Pt5MnAs in P4/mmm, tetragonal / r2SCAN / modulus of rigidity 73.7 GPa / modulus of elasticity in tension 198 GPa / Poisson's ratio 0.34 / ρ 16.6 g cm⁻³ / bulk modulus B 210 GPa / A^U 0.32
Ga2ZnAu2Sr in P-3m1, trigonal / r2SCAN / modulus of rigidity 25.4 GPa / modulus of elasticity in tension 68.4 GPa / Poisson's ratio 0.35 / ρ 9.17 g cm⁻³ / bulk modulus B 71.5 GPa / A^U 1.5
FeSi in P2_1/c, monoclinic / r2SCAN / modulus of rigidity 119 GPa / modulus of elasticity in tension 296 GPa / Poisson's ratio 0.24 / ρ 6.36 g cm⁻³ / bulk modulus B 187 GPa / A^U 0.24; vs measured: FeSi (B20, P213): bulk modulus = 184.7 GPa (powder, 300 K, X-ray diffraction in diamond anvil cell); FeSi (P213): shear modulus = 116.5 GPa (ultrasonic interferometry with synchrotron X-rays), Young's modulus = 312 GPa (polycrystal, 273 K, flexural resonance), density = 6.1 g/cm³
Au2TlRbSe2 in Amm2, orthorhombic / r2SCAN+rVV10 / modulus of rigidity 5.5 GPa / modulus of elasticity in tension 15.1 GPa / Poisson's ratio 0.37 / ρ 7.84 g cm⁻³ / bulk modulus B 18.7 GPa / A^U 14
Ga5CoTm in P4/mmm, tetragonal / r2SCAN / modulus of rigidity 61.5 GPa / modulus of elasticity in tension 153 GPa / Poisson's ratio 0.24 / ρ 8.27 g cm⁻³ / bulk modulus B 100 GPa / A^U 0.09
TiRhPt4 in C2/m / r2SCAN / modulus of rigidity 103 GPa / modulus of elasticity in tension 274 GPa / Poisson's ratio 0.32 / ρ 17.3 g cm⁻³ / bulk modulus B 260 GPa / A^U 0.46
ScZnGa in Imm2 / r2SCAN / modulus of rigidity 68.4 GPa / modulus of elasticity in tension 163 GPa / Poisson's ratio 0.19 / ρ 5.76 g cm⁻³ / bulk modulus B 85.5 GPa / A^U 0.20
GaCoHf in P-62m, hexagonal / r2SCAN / modulus of rigidity 79.6 GPa / modulus of elasticity in tension 204 GPa / Poisson's ratio 0.28 / ρ 11.3 g cm⁻³ / bulk modulus B 155 GPa / A^U 0.62